DFT-r2SCAN gives As1 Ga1 ((001) biaxial strain, ε = -3%) a volume of 22.0 Å3/atom. Measurements on unstrained As1 Ga1 (F-43m) find a volume of 22.59 Å³/atom (diffraction). DFT-PBEsol gives monoclinic Co2 Ir1 Rh1 (Cm) (-2% uniaxial strain parallel to [010]) a volume of 12.0 Å3/atom. revPBE gives beta-LiPb (-3.6% uniaxial strain parallel to [110]) a volume of 23.3 Å3/atom. When unstrained LiPb (Pm-3m) is measured, the volume is 21.84 Å³/atom (diffraction). PBE+U gives trigonal Mg2 Nb2 Ni2 O9 (P-3c1) a volume of 11.0 Å3/atom. DFT-PBEsol predicts that trigonal ordered W0.5Mo0.5N (P-3m1) ((0001) biaxial strain, ε = +2.4%) has a volume of 10.3 Å3/atom. DFT-PBEsol predicts that LiBSe2 (Cm) (at 20 GPa) has a volume of 13.8 Å3/atom. DFT-PBE predicts that cubic F6 K2 Mo1 Na1 (Fm-3m) has a volume of 16.1 Å3/atom. In the lab, it shows a volume of 15.36 Å³/atom (diffraction). AM05 gives tetragonal ordered PbS0.2Te0.8 (I4/mmm) ((001) biaxial strain, ε = +2%) a volume of 34.0 Å3/atom. MACE-MPA-0 (machine-learned potential) gives TaNbVN3 (Pm) a volume of 10.3 Å3/atom. DFT-PBEsol gives BaSnNb2O6 (P4/mmm) a volume of 13.3 Å3/atom. PET-OMat-S (machine-learned potential) predicts that monoclinic Al3 As2 Ga3 Sb4 (Cm) ((100) biaxial strain, ε = -1.6%) has a volume of 27.2 Å3/atom. rigid-ion Morse (force field) predicts that orthorhombic ordered Ge0.25Si0.75O2 (Immm) ((001) biaxial strain, ε = +0.75%) has a volume of 8.7 Å3/atom. DFT-PBE predicts that LiCuO (Cmme) has a volume of 12.8 Å3/atom. Experiment gives LiCuO (I4/mmm) a volume of 11.50 Å³/atom (diffraction). DFT-PBE gives Mg2Ti3O8 (P63mc) a volume of 11.2 Å3/atom. rev-vdW-DF2 gives hexagonal B1 Ga2 In1 N4 (P-6m2) a volume of 15.5 Å3/atom. rev-vdW-DF2 predicts that hexagonal Mo1 Nb1 Se4 (P-6m2) ((0001) biaxial strain, ε = +1.5%) has a volume of 21.8 Å3/atom. DFT-PBEsol gives CuAu-I ordered In0.5Ga0.5As ((001) biaxial strain, ε = +0.8%) a volume of 25.6 Å3/atom. MACE-MPA-0 (machine-learned potential) predicts that TiO2 (Pnma) (-4.5% biaxial strain in the (001) plane) has a volume of 16.8 Å3/atom. As measured, unstrained TiO2 (P42/mnm) has a volume of 10.38 Å³/atom (diffraction). SevenNet-l3i5 (machine-learned potential) gives TiNb2TaO8 (Pm) (-0.8% biaxial strain in the (010) plane) a volume of 11.8 Å3/atom. DFT-PBE predicts that hexagonal C2 Si1 W1 (P63mc) ((0001) biaxial strain, ε = -3%) has a volume of 11.2 Å3/atom. MACE-MPA-0+D3(BJ) (machine-learned potential) gives rhombohedral ordered Mg0.25Zn0.75O (R3m) (-2% uniaxial strain parallel to [1-100]) a volume of 12.0 Å3/atom. MACE-MPA-0 (machine-learned potential) predicts that hexagonal Pt2 Si3 (P63/mmc) ((0001) biaxial strain, ε = -1.6%) has a volume of 15.7 Å3/atom. PET-MAD-S 1.6 (machine-learned potential) predicts that rhombohedral Al4 N5 Y1 (R-3m) has a volume of 9.5 Å3/atom. PET-OMAD-S (machine-learned potential) predicts that tetragonal Nb1 Ru3 Ta2 (P4/mmm) ((001) biaxial strain, ε = -1%) has a volume of 15.5 Å3/atom. DFT-PBEsol predicts that Fe2Pt3Co3 (P4mm) has a volume of 12.5 Å3/atom. optB88-vdW gives β-BiI ((100) biaxial strain, ε = +1%) a volume of 41.8 Å3/atom. As measured, unstrained BiI (C2/m) has a volume of 39.78 Å³/atom (diffraction). DFT-PBE gives tetragonal O6 Pb1 Sn1 Ti2 (P4/mmm) (at p = 3 GPa) a volume of 12.2 Å3/atom. PET-OMAD-S+D3(BJ) (machine-learned potential) predicts that Y2Sc4AlN7 (I4mm) has a volume of 11.6 Å3/atom. DFT-PBEsol gives rhombohedral Hg1 Ni1 O2 (R-3m) a volume of 12.3 Å3/atom. PET-OMat-S (machine-learned potential) gives HfNbTi2O8 (P422) a volume of 10.5 Å3/atom. DFT (LDA) gives rock-salt HfC a volume of 12.0 Å3/atom. MACE-MPA-0 (machine-learned potential) predicts that orthorhombic Co1 Hf1 Ni1 Si2 (Cccm) has a volume of 13.6 Å3/atom.